Benchmark for FeB-type YbAg

Volume. Calculations give 25.2 Å³/atom with r2SCAN. Experiment gives 26.72 Å³/atom (diffraction).

Density. Calculations give 9.26 g/cm³ with r2SCAN. In the lab it is 8.75 g/cm³ (low-temperature form, FeB type, X-ray density, X-ray diffraction).